Computed values

ZrSe$_3$ (space group P2$_1$/m, No. 11)
functional: r2SCAN+rVV10
volume per atom: 24.1 Å³ per atom
measured: volume = 23.89 Å³/atom (diffraction)